| crystal | symmetry | case | measured | method | result |
|---|---|---|---|---|---|
| SnSi7 | R3 | - | - | DFT (PBE) | length of lattice vector a 9.740 Å; cell parameter along the c axis 5.806 Å |
| GeSi2N4 | Pm | O substituting for N (site 4 of 8), 1 in 16 | - | DFT (PBEsol) | length of lattice vector a 7.764 Å; cell parameter along the b axis 2.991 Å; cell parameter along the c axis 7.786 Å; average distance from the impurity site to the 3 nearest atoms 1.830 Å; per-atom volume change ΔV/V0 1.372 % |
| HfSSe | P3m1 | As replacing Se (site 4 of 5), 6.67% As doping | - | PBE+D3(BJ) | length of lattice vector a 3.654 Å; cell parameter along the c axis 29.34 Å; average distance from the impurity site to the 3 nearest atoms 2.674 Å; per-atom volume change ΔV/V0 -1.084 % |
| PbPd2As2 | P4/nmm | - | - | DFT (PBE) | length of lattice vector a 4.417 Å; cell parameter along the c axis 10.44 Å; ρ 9.291 g/cc; mean nearest-neighbour (NN) spacing 2.697 Å; shortest interatomic distance 2.516 Å |
| LaIrGe3 | I4mm | - | a = 4.434 Å (single crystal, 300 K, single-crystal X-ray diffraction) | DFT (PBE) | length of lattice vector a 4.474 Å; cell parameter along the c axis 10.17 Å |
| WMoSe2Te2 | P3m1 | Sb substituting for Te (next to 3 Mo), 1 in 8 | - | PBE+D3(BJ) | length of lattice vector a 3.382 Å; cell parameter along the c axis 13.12 Å; average distance from the impurity site to the 3 nearest atoms 2.768 Å; per-atom volume change ΔV/V0 -0.847 % |
| LaRu2Cd2B | P4/mmm | - | - | DFT (PBEsol) | length of lattice vector a 4.253 Å; cell parameter along the c axis 5.944 Å |
| HfSiC2 | P3m1 | - | - | r2SCAN meta-GGA | length of lattice vector a 3.305 Å; cell parameter along the c axis 11.07 Å |
| Cd3F2Br4 | I4/mmm | - | - | DFT (PBEsol) | length of lattice vector a 7.926 Å; cell parameter along the c axis 8.523 Å; ρ 4.310 g/cc; mean nearest-neighbour (NN) spacing 2.419 Å; Cd–neighbour distance averaged over the 2 closest atoms 2.304 Å |
| Al3PAs2 | I-4m2 | S replacing P, site fraction 1/5 | - | r2SCAN meta-GGA | length of lattice vector a 3.951 Å; cell parameter along the c axis 16.84 Å; average distance from the impurity site to the 4 nearest atoms 2.450 Å; per-atom volume change ΔV/V0 -0.544 % |
| CaB3C3 | R3m | - | - | DFT (PBEsol) | length of lattice vector a 6.518 Å; cell parameter along the c axis 5.658 Å |
| WTiGe2 | Pmm2 | - | - | r2SCAN meta-GGA | length of lattice vector a 3.129 Å; cell parameter along the b axis 4.078 Å; cell parameter along the c axis 4.910 Å |
| TaInS2 | P3m1 | P replacing S, site fraction 1/18 | - | DFT (PBEsol) | length of lattice vector a 3.276 Å; cell parameter along the c axis 8.640 Å; average distance from the impurity site to the 3 nearest atoms 2.468 Å; per-atom volume change ΔV/V0 -0.647 % |
| rhombohedral K2Sn2O3 | R-3m | Bi replacing Sn, site fraction 1/8 | - | DFT (PBE) | length of lattice vector a 6.145 Å; cell parameter along the c axis 14.38 Å; average distance from the impurity site to the 3 nearest atoms 2.151 Å; per-atom volume change ΔV/V0 -0.638 % |
| TiSnS3Se | P3m1 | - | - | r2SCAN+D3(BJ) | length of lattice vector a 3.576 Å; cell parameter along the c axis 11.94 Å |
| PdNiSi2 | Pmn21 | - | - | DFT (PBEsol) | length of lattice vector a 3.388 Å; cell parameter along the b axis 5.367 Å; cell parameter along the c axis 5.831 Å; ρ 6.930 g/cc; mean nearest-neighbour (NN) spacing 2.333 Å; shortest interatomic distance 2.332 Å |
| ZrHf2C3 | C2/m | - | - | DFT (PBE) | length of lattice vector a 5.722 Å; cell parameter along the b axis 9.906 Å; cell parameter along the c axis 3.303 Å; ρ 10.52 g/cc; mean nearest-neighbour (NN) spacing 2.328 Å; C–neighbour distance averaged over the 6 closest atoms 2.335 Å |
| InPS4 | I-4 | Si replacing In, site fraction 1/5 | - | DFT (PBEsol) | length of lattice vector a 5.630 Å; cell parameter along the c axis 8.811 Å; average distance from the impurity site to the 4 nearest atoms 2.155 Å; per-atom volume change ΔV/V0 -2.322 % |
| WMo3S8 | Pmm2 | Se replacing S (site 1 of 4), site fraction 1/16 | - | PBE+D3(BJ) | length of lattice vector a 3.157 Å; cell parameter along the b axis 12.15 Å; cell parameter along the c axis 5.470 Å; average distance from the impurity site to the 3 nearest atoms 2.523 Å; per-atom volume change ΔV/V0 0.941 % |
| double perovskite LiBa2ReO6 | - | - | a = 8.121 Å (single crystal, single-crystal diffraction) | DFT (PBEsol) | length of lattice vector a 8.079 Å; ρ 7.102 g/cc; mean nearest-neighbour (NN) spacing 2.107 Å; shortest interatomic distance 1.885 Å |
| CoFe | - | (110) film, about 10 Å thick | - | DFT (PBEsol) | length of lattice vector a 2.803 Å; cell parameter along the b axis 3.964 Å; mean nearest-neighbour (NN) spacing 2.392 Å; geometric thickness (center to center of the outermost atoms) 8.030 Å |
| NaLiMn2O4 | Pmm2 | - | - | DFT (PBEsol) | length of lattice vector a 2.829 Å; cell parameter along the b axis 4.740 Å; cell parameter along the c axis 6.040 Å |
| Ta2W2Se7Te | P3m1 | S replacing Se (site 5 of 7), site fraction 1/21 | - | PBE+D3(BJ) | length of lattice vector a 3.373 Å; cell parameter along the c axis 25.59 Å; average distance from the impurity site to the 3 nearest atoms 2.428 Å; per-atom volume change ΔV/V0 -0.384 % |
| cubic lithium bismuthide | - | - | a = 6.721 Å (cubic BiF3 type) | DFT (PBEsol) | length of lattice vector a 6.652 Å |
| Mg4CdCuO6 | P2/m | N substituting for O (site 1 of 4), 4.17% N | - | DFT-LDA | length of lattice vector a 5.261 Å; cell parameter along the b axis 2.978 Å; cell parameter along the c axis 7.501 Å; average distance from the impurity site to the 5 nearest atoms 2.111 Å; per-atom volume change ΔV/V0 0.159 % |
| SnSi7C8 | F-43m | As substituting for C (next to 4 Si), 12.5% As | - | r2SCAN meta-GGA | length of lattice vector a 9.158 Å; average distance from the impurity site to the 4 nearest atoms 2.262 Å; per-atom volume change ΔV/V0 9.238 % |
| elpasolite-type Cs2AgInF6 | - | - | - | DFT (PBEsol) | length of lattice vector a 9.004 Å; ρ 5.482 g/cc; mean nearest-neighbour (NN) spacing 2.338 Å; shortest interatomic distance 2.084 Å |
| K3TaO8 | I-42m | Sr replacing K (4-fold site), site fraction 1/6 | - | r2SCAN meta-GGA | length of lattice vector a 6.700 Å; cell parameter along the c axis 7.954 Å; average distance from the impurity site to the 4 nearest atoms 2.524 Å; per-atom volume change ΔV/V0 -0.941 % |
| Ca2Ti2MnO8 | C2/m | - | - | DFT (PBEsol) | length of lattice vector a 11.03 Å; cell parameter along the b axis 6.027 Å; cell parameter along the c axis 4.921 Å; ρ 3.883 g/cc; mean nearest-neighbour (NN) spacing 1.954 Å; interaxial angle β in the conventional cell 110.2 deg |
| HfZrC2 | R-3m | Mo substituting for Zr, under +1% of biaxial strain in the (0001) plane ({111} on the underlying cubic axes), 1 in 8 | - | DFT (PBE) | length of lattice vector a 3.342 Å; cell parameter along the c axis 31.98 Å; average distance from the impurity site to the 6 nearest atoms 2.284 Å; per-atom volume change ΔV/V0 -0.841 % |
| D019 WCo3 | P63/mmc | - | a = 5.12, c = 4.116 Å (quoted from experiment) | DFT (PBE) | length of lattice vector a 5.106 Å; cell parameter along the c axis 4.093 Å; ρ 12.96 g/cc; mean nearest-neighbour (NN) spacing 2.497 Å; shortest interatomic distance 2.481 Å |
| GaAlO3 | R-3 | Si substituting for Ga, 12.5% Si | - | DFT (PBEsol) | length of lattice vector a 4.896 Å; cell parameter along the c axis 13.26 Å; average distance from the impurity site to the 6 nearest atoms 1.852 Å; per-atom volume change ΔV/V0 0.341 % |